DFT results

Ti<sub>3</sub>VSi<sub>8</sub> [Pmm2], using the HfTi<sub>3</sub>Si<sub>8</sub> cell parameters by PBE+SOC => density of states within about 0.4 eV of the Fermi level 0.414 states/eV per atom
InAg [Pm], (001)-plane biaxial strain: -0.8% by DFT-r2SCAN => lattice constant a 5.430 Å, lattice constant b 4.659 Å, lattice constant c 8.472 Å, density 8.874 g/cm³, mean distance to the nearest neighbour 2.873 Å, shortest distance from In to its first shell of neighbours 2.855 Å
GaInMg<sub>3</sub>O<sub>6</sub> [R3m], uniaxial strain ∥ [0001]: -3% by MACE-MPA-0 (machine-learned potential) => volume 12.1 Å³ per atom
Al<sub>3</sub>Ga<sub>2</sub>ScN<sub>6</sub> [Cm] by DFT-PBE => hole mass (harmonic mean over directions) 1.050 m_e
AuCd-type IrMo by SevenNet-0 (machine-learned potential) => volume 15.0 Å³ per atom [experiment: volume = 14.64 Å³/atom (diffraction)]
MgGeO2 [P4/nmm] by DFT-HSE06 => computed band gap 2.15 eV
Cu<sub>4</sub>Ni<sub>2</sub>Co [Imm2], uniaxial strain ∥ [010]: +1.5% by MACE-MPA-0 (machine-learned potential) => energy relative to the unstrained cell 0.835 meV/atom, uniaxial stress, positive in tension 1.596 GPa
cotunnite HfO<sub>2</sub>, under 1.5 GPa pressure by DFT-PBEsol => mean electron effective mass 0.85 electron masses
SnHfSSe<sub>3</sub> [P3m1], under biaxial strain of +2% in the (0001) plane, other dimensions fixed by DFT (LDA) => hole mass (harmonic mean over directions) 0.287 m_e
TiHfSr<sub>2</sub>O<sub>6</sub> [Pmm2], (001)-plane biaxial strain: +1.2% by DFT-PBEsol => longest distance from Ti to its first shell of neighbours 2.180 Å, strain normal to the (001) plane -0.836 %
K<sub>2</sub>ClBr [R-3m], (0001)-plane biaxial strain: +0.8% by MACE-MPA-0 (machine-learned potential) => volume 35.4 Å³ per atom
Ge<sub>2</sub>Sb<sub>2</sub>S<sub>5</sub>, two-dimensional structure by WC => computed band gap 0.55 eV